First-principles data

1. Janus SnSSe (space group P3m1), sheet, 3 layers: DFT (LDA) computed band gap 0.65 eV [measured: SnSSe (alloy, P-3m1): band gap = 1.59 eV (nanostructure, diffuse reflectance)]
2. elemental selenium (Se) (space group Pbam), (110) facet, film thickness 7.2 Å: DFT (LDA) work function Φ 5.11 eV [measured: Se (grey, P3121): work function = 5.9 eV]
3. Nb2W2S3Se5 (space group P3m1), Cl substituting for Se (site 3 of 5), 6.67% Cl: PBE+D3(BJ) length of lattice vector a 3.289 angstrom, c lattice constant 24.91 angstrom, avg. dopant–NN distance (3 neighbors) 2.513 angstrom, volume change per atom -0.360 %
4. CoNi$_{2}$Si$_{6}$ (space group P$\bar{3}$m1), Fe substituting for Ni, Fe doping level: 12.5%: DFT-PBEsol length of lattice vector a 3.777 angstrom, c lattice constant 9.249 angstrom, avg. dopant–NN distance (8 neighbors) 2.289 angstrom, volume change per atom -0.209 %
5. Al$_{2}$GaP$_{3}$ (space group P3m1): DFT-PBEsol computed smallest valence-to-conduction band gap at the same k-point 2.025 eV
6. anatase hafnium(IV) oxide, (001) facet, film thickness 10.6 Å: PW91 ionisation energy 5.95 eV
7. Hf$_{2}$N$_{6}$W$_{3}$Zr (space group P3): DFT-PBEsol formation energy -1.09 eV per atom
8. NaTl (space group Fd-3m), (001) surface, 13.4 Å film: DFT-PBE specific surface energy 0.34 J/m²